DFT results

r2SCAN gives the (100) Ti2SiGe surface [C2/m] (slab thickness = 4.3 Å) a work function of 3.64 eV.
PET-OMat-S (machine-learned potential) gives the (110) surface of ZrPtGe (zirconium platinum germanide) [F-43m] (slab thickness = 10.8 Å) a surface energy γ of 1.76 J/m2.
LDA gives a sheet of Tl2O [R-3m] (2 layers) a cleavage energy of 0.31 J/m2.
r2SCAN gives a neutral Ni-on-Si antisite defect in NiSi2 (nickel silicide) [I4/mcm] (+0.8% biaxial (001) strain, 24-atom supercell, Si-rich conditions) a defect formation enthalpy ΔHf of -0.34 eV.
PBEsol predicts that intermetallic Nb3W5 [Im-3m] has a mean atomic volume of 16.3 Å3/atom.
PET-OMat-S (machine-learned potential) predicts that a neutral La vacancy in LaYCuO4 [I4mm] (35-atom cell, from the pure elements) has a defect formation enthalpy ΔHf of 12.10 eV.
PBEsol predicts that a neutral missing Mg atom in antifluorite Mg2Sn (24-atom supercell) (remark: doubtful) has a DOS within ~0.4 eV of EF of 0.248 states/eV per atom.
PET-MAD-S 1.6 (machine-learned potential) gives In3AlGaAsSb4 [Cm] a mean atomic volume of 31.0 Å3/atom.
PBEsol+D3(BJ) predicts that a neutral missing Se atom (site 5 of 6) in MgCd4ZnSe6 (magnesium cadmium zinc selenide) [Cm] (36-atom simulation cell, with respect to the elemental phases) (remark: doubtful: it includes the strain energy of another functional's geometry) has a defect formation enthalpy ΔHf of 2.87 eV.
PBE predicts that the (110) HP3-SiS2 surface (slab thickness = 11.7 Å) has an E_vac − E_CBM of 4.28 eV.
MS2 predicts that the (110) intermetallic IrRh surface [Pmmm] (slab thickness = 8.9 Å) has a work function of 5.39 eV.
PET-OMat-S (machine-learned potential) gives Zn4Se3Te [P3m1] an isotropic shear modulus μ (Hill approximation) of 23.98 GPa, a Young's modulus (Voigt–Reuss–Hill average) of 62.15 GPa, an elastic constant C11 of 84.73 GPa, an elastic constant C12 of 37.94 GPa, an elastic constant C13 of 27.61 GPa and an elastic constant C33 of 101.6 GPa.
PBE predicts that Bi-I has a mean atomic volume of 36.7 Å3/atom. Experiment gives Bi (R-3m) a volume of 35.38 Å³/atom (diffraction).
PBE gives B on the Si site in TaSiC2 [R3m] (1 out of 7) a unit-cell edge length a of 3.195 Å.
LAK gives the (110) surface of Li3Cl2I [I4/mmm] (13.7 Å film) (remark: doubtful: it includes the strain energy of another functional's geometry) a surface energy γ of 0.03 J/m2.
PBE gives the (11-20) surface of GaAlO3 (gallium aluminum oxide) [R3c] (slab thickness = 4.9 Å) (remark: doubtful: it includes the strain energy of another functional's geometry) a surface energy γ of 1.68 J/m2.
PBEsol gives the (110) surface of chalcopyrite CuInS2 [I-42d] (7.8 Å film) an average nearest-neighbour interatomic distance of 2.282 Å, a slab thickness d between the centres of the outermost atoms of 6.239 Å and a minimum atomic pair distance r_min of 2.185 Å.
r2SCAN gives neutral H in an interstitial position in calcite-type GaBO3 (40-atom simulation cell, with respect to the elemental phases) a defect formation enthalpy ΔHf of 3.75 eV.
PBE predicts that a neutral Mo vacancy in C14 Be2Mo [P63/mmc] (36-atom cell, Be-rich) (remark: doubtful: it includes the strain energy of another functional's geometry) has a defect formation enthalpy ΔHf of 2.82 eV.
PBE gives ZnSnO3 [C2/m] a ΔEf of -1.52 eV/atom.
PBEsol predicts that Ni2AlAs (nickel aluminum arsenide) [Pmc2_1] has a minimum optical phonon frequency ω_min at the Γ point (imaginary modes negative) of 115.2 1/cm.
PBE predicts that the (100) SiSn surface [Pmm2] (10.7 Å film with H-terminated surfaces) has a γ (relative to bulk and molecular H2) of 0.201 J/m2.
PBE predicts that the (100) Sr2CuO2Br2 surface [I4/mmm] (slab thickness = 4.0 Å) has a surface energy γ of 0.59 J/m2.
r2SCAN predicts that a nanosheet of Sn3GeTeS3Se4 has an ionization potential of 6.05 eV.